La₂YAs₂ [#166] / r2SCAN meta-GGA / formation energy per atom: -1.41 eV atom⁻¹
ordered BeSiAs₀.₅P₁.₅ [#5] / r2SCAN meta-GGA / compression modulus: 96 GPa
Zn₃SeS₂ [#9] / r2SCAN meta-GGA / electronic contribution to the dielectric constant from r2SCAN: 5.76
W₂N(101̄0) slab [#194] / r2SCAN+rVV10 / electron work function: 4.98 eV
CuZn2GaTe4 [I-4] / r2SCAN+rVV10 / calculated energy gap: 0.98 eV
CsPbBr₃(101) slab [#62] / r2SCAN+rVV10 / valence band maximum below the vacuum level: 6.29 eV [experiment: CsPbBr3 (perovskite, Pnma): ionisation energy 5.5 eV (film, ultraviolet photoelectron spectroscopy)]
BeCdSn₂P₄(101) slab [#82] / r2SCAN meta-GGA (remark: may be polar) / surface formation energy: 0.90 J/m^2
Bi2MgSnO6 [R3] / the study of doping limits (r2SCAN, against HSE06's band edges) / n-type doping limit below the conduction band minimum: 1.84 eV / p-type Fermi level limit above E_v: 1.37 eV
PbSi₁₅F₆₄(111) slab [#215] / r2SCAN+rVV10 / surface formation energy: 0.13 J/m^2
SrTe₃O₈ [#84], Ti on the Te site / r2SCAN, against HSE06's band edges / acceptor ionization energy: 0.91 eV
HfTiInN [#164] / r2SCAN meta-GGA / atomic volume: 15.6 A^3/atom
Zn3N2 [Ia-3] / r2SCAN meta-GGA / crystal density: 6.49 g/cm3 / ΔE vs. competing phases: -23 meV atom⁻¹ / E_coh: 2.83 eV atom⁻¹ [experiment: density 6.22 g/cm³ (cubic, 298 K)]
Ga₂SnTe [#122] / the study of doping limits (r2SCAN+rVV10, against HSE06's band edges) / p-type Fermi level limit above E_v: -0.16 eV / n-type doping limit below the conduction band minimum: 0.17 eV
MgIn₂GeN₄ [#7] / r2SCAN meta-GGA / compression modulus: 150 GPa
ZrRh₃B [#221] / RPBE (remark: −0.88 eV on another face) / RPBE adsorption energy of H: -0.274 eV
Sc₄HgS₂ [#63] / r2SCAN+rVV10 / magnetic moment: 0.00 μB per atom